First-principles data

Task: estimate the r²SCAN result for Al$_{4}$InNAs$_{4}$ (space group R3m).
Answer: calculated band gap 0.0 eV

Task: estimate the PBEsol+DMFT result for ordered Zr$_{0.5}$Ti$_{0.5}$Se$_{2}$ (space group P2/m).
Answer: calculated band gap 0.0 eV

Task: estimate the GW (G0W0@r²SCAN) result for RbIF (space group I4/mmm).
Answer: calculated band gap 4.2 eV

Q: What does evGW0@PBEsol give for Be$_{3}$Sr$_{3}$Sb$_{2}$AsH$_{3}$ (space group R3)?
A: The calculated band gap is 2.3 eV.

Q: What does rVV10 give for MgOCl (space group C2/m)?
A: The calculated band gap is 2.1 eV.

Task: estimate the GGA-PBEsol result for Rh$_{2}$Re (space group Cmcm) (at 2.5 GPa).
Answer: calculated band gap 0.0 eV

Experimentally, unstrained TeO2 (P43212) has a band gap of 3.69 eV (powder, 295 K, diffuse reflectance).
Q: What does r²SCAN give for paratellurite (tellurium(IV) oxide) (-1% biaxial strain in the (110) plane)?
A: The calculated band gap is 3.4 eV.

Task: estimate the B1WC result for ScKO$_{2}$ (space group P4/nmm).
Answer: calculated band gap 5.1 eV

Q: What does r²SCAN give for BeZn3Se2Te2 (space group Pmm2)?
A: The calculated band gap is 1.9 eV.

Task: estimate the AM05 result for La$_{2}$S$_{2}$Se (space group Immm).
Answer: calculated band gap 2.1 eV

Q: What does MS2 give for methane (CH$_{4}$) (space group C2/c) (at 8 GPa)?
A: The calculated band gap is 9.0 eV.

Q: What does r²SCAN-L give for WNaCs$_{2}$F$_{6}$ (space group Fm$\bar{3}$m)?
A: The calculated band gap is 0.0 eV.